Computed values

According to PBEsol, LaMnSi2 (Cmcm) ((010)-plane biaxial strain: +1%) has a magnetization M of 0.45 Bohr magnetons per atom. Experiment gives LaMnSi2 (Cmcm) a net moment of 0.45 μB/atom (extrapolated to infinite field, at 4.2 K, by magnetic measurements, on a polycrystal). According to r2SCAN, ZnMn2Ti2O8 (Cmce) has a magnetization M of 0.61 Bohr magnetons per atom.